crystal  symmetry  case  functional  remark  result  measured
Sn4S2SeTe  No. 12  biaxially strained by +1% in the (100) plane, cell otherwise fixed  DFT-r2SCAN  -  energy relative to the unstrained structure 1.808 meV atom⁻¹; half-trace of the in-plane stress tensor (compression negative) 1.116 GPa  -
AlInGa2O6  P-3m1  -  DFT-PBEsol  -  θ_D from the mean sound velocity 547.1 K  -
Mo2Ta2CN3  No. 156  -  MACE-MPA-0 (machine-learned potential)  -  polycrystalline shear modulus in the Voigt-Reuss-Hill approximation 132.3 GPa; polycrystalline Young's modulus (Hill) 353.0 GPa; second-order elastic constant C11 550.8 GPa; second-order elastic constant C12 248.8 GPa; second-order elastic constant C13 236.8 GPa; second-order elastic constant C33 657.8 GPa  -
YNbO4  No. 115  -  HSE03  -  calculated E_g^dir 3.140 eV  YNbO4 (C2/c): optical gap = 4.4 eV (at an unstated temperature, from Tauc plots of transmittance, on a single crystal)
TaMoP2Cl2  P-6m2  at 4 GPa  r2SCAN+rVV10  -  average DOS within approximately ±0.2 eV of the Fermi level 0.614 states/eV per atom  -
In4S3Se3  No. 10  under biaxial strain of +1.5% in the (001) plane  r2SCAN+D3(BJ)  -  mean atomic volume 24.7 Å³ per atom  -
BaCd3S4  No. 221  -  MACE-MPA-0 (machine-learned potential)  -  formation energy from the elements -0.73 eV/atom  -
Sc2TeSe  No. 156  under biaxial strain of +0.8% in the (0001) plane  PBE+D3(BJ)  -  mean atomic volume 24.1 Å³ per atom  -
Co4HfZrSi4  C2/m  -  DFT-PBEsol  -  formation energy from the elements -0.87 eV/atom  -
SnCO4  No. 3  -  DFT-PBEsol  -  conduction-band effective mass 0.41 m₀  -
CsK  No. 221  biaxially strained by -3% in the (001) plane, cell otherwise fixed  PET-OMat-S (machine-learned potential)  -  minimum optical phonon frequency ω_min at the Γ point (imaginary modes negative) 62.32 cm⁻¹  -
Ba2SrZr3O9  P4/mmm  -  DFT-PBE  -  calculated E_g^dir 3.457 eV  -
HfTiSi4  No. 38  -  SevenNet-0 (machine-learned potential)  -  bulk modulus 131 GPa  -
NbPtTe4  No. 10  -  PBE+D3(BJ)  -  mean atomic volume 25.8 Å³ per atom  -
TiSi5C6  No. 156  -  DFT-PBEsol  doubtful  static dielectric constant ε_0 14.0  -
MgNiO2  No. 166  -  DFT-PBE  -  a 3.014 Å; unit-cell parameter c 14.43 Å; density ρ 5.046 g/cm³; mean distance to the closest neighbouring atom 2.112 Å  -
Zr2Br5Cl3  P1  +2.4% biaxial strain in the (010) plane, other dimensions held  GLLB-SC  -  calculated VBM–CBM gap 4.84 eV  -
ZrNbC2  No. 123  -  PET-MAD-S 1.6 (machine-learned potential)  -  formation energy from the elements -0.85 eV/atom  -
MnAu2  No. 139  -  revPBE  -  mean atomic volume 17.4 Å³ per atom  -
Au2Bi  P63/mmc  -  DFT-PBE  -  mean atomic volume 22.5 Å³ per atom  Au2Bi (Fd-3m): volume = 20.87 Å³/atom (diffraction)
AgBiSe2  I41/amd  -  DFT-PBE  doubtful: it includes the strain energy of another functional's geometry  relative total energy (P4/mmm phase taken as zero) -47.32 meV atom⁻¹  -
SiO2  No. 152  under biaxial strain of +1.2% in the (0001) plane  PET-OMAD-S (machine-learned potential)  -  energy relative to the unstrained structure 0.934 meV atom⁻¹; half-trace of the in-plane stress tensor (compression negative) 0.957 GPa  -
MgZnSn2O6  No. 146  -  PBE+D3  -  hole effective mass (harmonic mean over directions) 2.188 m₀  -
GaAlO3  No. 161  under uniaxial strain of +1% in the [1-100] direction  DFT-PBEsol  -  avg. transverse strain ε_T -0.272 %  -
AlScSi2O7  No. 5  -  MACE-MPA-0 (machine-learned potential)  -  polycrystalline shear modulus in the Voigt-Reuss-Hill approximation 73.67 GPa; polycrystalline Young's modulus (Hill) 192.7 GPa; Poisson's ratio (Hill) 0.307; speed of sound (longitudinal, polycrystalline) 8.870 km/s; polycrystalline transverse sound velocity 4.676 km/s; θ_D from the mean sound velocity 705.1 K  -
Co2GaSn  No. 123  under 9 GPa pressure  DFT-PBE  -  mean atomic volume 13.2 Å³ per atom  -
Sb  No. 65  -  revPBE  -  average DOS within approximately ±0.4 eV of the Fermi level 0.531 states/eV per atom  -
Li2Mg2CS  No. 99  -  HSE06@PBE  -  calculated VBM–CBM gap 1.90 eV  -
Si2GeO6  C2  +1.6% biaxial strain in the (001) plane  rigid-ion Morse (force field)  -  energy relative to the unstrained structure 1.564 meV atom⁻¹; half-trace of the in-plane stress tensor (compression negative) 1.142 GPa  -
SnS2  Fd-3m  +0.5% biaxial strain in the (001) plane  DFT-PBEsol  -  mean atomic volume 24.1 Å³ per atom  -
CeC3O6H3  R3m  -  DFT-PBEsol  doubtful  average DOS within approximately ±0.4 eV of the Fermi level 0.508 states/eV per atom  -
SnSi11  No. 146  -  GFN1-xTB (tight binding)  -  conduction-band effective mass 0.36 m₀  -